1. Al2As3In4Sb3 (space group P3m1): AM05 formation energy -0.15 eV/atom
2. Lu2Pd2Si (space group Immm): SG4 (remark: doubtful: it includes the strain energy of another functional's geometry) formation energy -0.90 eV/atom
3. Au2LaSb2Sr (space group P-3m1): PET-MAD-S 1.6 (machine-learned potential) formation energy -1.04 eV/atom
4. O8SiSn6 (space group F-43m): MACE-MPA-0+D3(BJ) (machine-learned potential) formation energy -1.79 eV/atom
5. La3Se4Y (space group Pm-3m): PET-OMAD-S (machine-learned potential) formation energy -1.85 eV/atom
6. Ba2O6SnZr (space group Fm-3m): SCAN+rVV10 formation energy -3.18 eV/atom
7. Co2Ni3Ru3 (space group Immm): PBEsol formation energy 0.13 eV/atom
8. BaNa4P2 (space group R-3m): PBEsol formation energy -0.52 eV/atom
9. K4STe (space group R-3m): HSE06 formation energy -1.12 eV/atom
10. AgHg2InSe2Te2 (space group Fmm2): MS0 formation energy -0.29 eV/atom
11. CdGaSbTe (space group R3m): rev-vdW-DF2 (remark: doubtful: it includes the strain energy of another functional's geometry) formation energy -0.22 eV/atom
12. S2Sn5Te3 (space group Cm): HSE06 formation energy -0.29 eV/atom
13. AgC2Cu2LiY4 (space group I4/mmm): LDA (remark: doubtful: it includes the strain energy of another functional's geometry) formation energy -0.13 eV/atom
14. MgMoO6RaSr (space group F-43m): PBEsol formation energy -2.67 eV/atom
15. H4S2Sc4SeTe (space group C2/m): PET-OMAD-S (machine-learned potential) formation energy -1.27 eV/atom
16. BrCa2I5K2 (space group Amm2): r²SCAN formation energy -2.01 eV/atom
17. Cd2Sn2Sr (space group I4/mmm): r²SCAN formation energy -0.37 eV/atom
18. Ni2CuAl (space group I-4m2): BLYP formation energy -0.32 eV/atom [experiment: Ni2CuAl (alloy, Pm-3m): formation enthalpy = -155.6 kJ/mol, or -0.4032 eV/atom (high-temperature direct reaction calorimetry)]
19. CdTe2Zn (space group Cm): HSE06 formation energy -0.60 eV/atom
20. Ga2InP3 (space group P6_3mc): r²SCAN formation energy -0.43 eV/atom
21. In2GaAs2P (space group Cm): r²SCAN formation energy -0.41 eV/atom
22. Au3Cd (space group Pm-3m): optB88-vdW formation energy -0.13 eV/atom
23. Pd3PtTi2 (space group Pmm2): optB88-vdW (remark: doubtful: it relaxed to a cell whose proportions differ from the given one's by over 8%) formation energy -0.72 eV/atom
24. BaCa2N8Sr (space group P2): SevenNet-l3i5 (machine-learned potential) formation energy -0.54 eV/atom
25. Mo2Al (space group Cmcm): r2SCAN+D3(BJ) formation energy -0.14 eV/atom
26. Mo4C3Si (space group Pmm2): TPSS formation energy -0.01 eV/atom
27. Au2CdGeSe2Te2 (space group Fmm2): MACE-MPA-0 (machine-learned potential) formation energy -0.18 eV/atom
28. In2PSb (space group R3m): N12 formation energy -0.05 eV/atom
29. Ta3Mo5 (space group Fmmm): PET-MAD-S 1.6 (machine-learned potential) formation energy -0.10 eV/atom
30. AuZr2 (space group I4/mcm): PBEsol formation energy -0.40 eV/atom
31. GaGe3H12N (space group R3m): PET-MAD-S 1.6+D3(BJ) (machine-learned potential) formation energy 0.12 eV/atom
32. MgAu5Al (space group P4/mmm): PET-OMat-S (machine-learned potential) formation energy -0.39 eV/atom